First-principles data

V6ReMn [Cmmm] | PET-OMat-S (machine-learned potential) | bulk modulus B: 209 GPa
delta-AuSn [P63/mmc] | RPA@r²SCAN | E_form: -0.12 eV per atom [measured: formation enthalpy -30.5 kJ/mol (at 273 K, by metal solution calorimetry)]